{"compound": "cubic NiAlSn", "space_group": "F-43m, cubic", "method": "PBEsol+DMFT", "calculated band gap [eV]": 0.00}
{"compound": "Mo3Ru3Ga2", "space_group": "R3m", "system": "+3% biaxial strain in the (0001) plane", "method": "r²SCAN", "volume [Å³/atom]": 14.9}
{"compound": "hexagonal Hf2ZrMo3N6", "space_group": "P-62m, hexagonal", "method": "PBEsol", "volume [Å³/atom]": 10.8}
{"compound": "monoclinic Cu2AlGaTe4", "space_group": "Pc, monoclinic", "method": "HSE06", "calculated band gap [eV]": 1.52, "measured": "Cu2AlGaTe4 (alloy, I-42d): band gap 1.45 eV (nanostructure)"}
{"compound": "tetragonal Ti2CoPd", "space_group": "P4/mmm, tetragonal", "method": "optB88-vdW", "formation energy [eV/atom]": -0.48}
{"compound": "monoclinic NbMoCr3C2", "space_group": "Cm, monoclinic", "system": "under uniaxial strain of +2% in the [001] direction, other dimensions fixed", "method": "r²SCAN", "mean distance to the nearest neighbour [Å]": 2.132, "shortest distance from Cr to its first shell of neighbours [Å]": 2.034, "longest distance from Cr to its first shell of neighbours [Å]": 2.355}
{"compound": "Sc4CoCu3", "space_group": "P4/mmm", "method": "WC", "density of states within about 0.2 eV of the Fermi level [states/eV per atom]": 0.741, "spin polarisation near the Fermi level [%]": 0.50}
{"compound": "orthorhombic Cu4Ge2Se3S3", "space_group": "Pmm2, orthorhombic", "system": "Pmm2 configuration, 56% heteroatomic pairs", "method": "r²SCAN", "density of states within about 0.4 eV of the Fermi level [states/eV per atom]": 0.153}
{"compound": "tetragonal Cs2ScCl5", "space_group": "P4/mmm, tetragonal", "method": "MS0", "remark": "doubtful", "mean electron effective mass [m_e]": 2.79}
{"compound": "Tl2SnF6", "space_group": "Fm-3m", "method": "r²SCAN", "remark": "doubtful", "hole mass (harmonic mean over directions) [m_e]": 1.871}
{"compound": "tetragonal PbGa2", "space_group": "I4/mmm, tetragonal", "method": "r2SCAN+SOC", "remark": "doubtful: it relaxed to a cell whose proportions differ from the given one's by over 8%", "density of states within about 0.2 eV of the Fermi level [states/eV per atom]": 0.443, "mean Fermi velocity [10⁵ m/s]": 10.16}
{"compound": "SnTiSe4", "space_group": "C2/m", "method": "LDA", "density of states within about 0.2 eV of the Fermi level [states/eV per atom]": 0.367}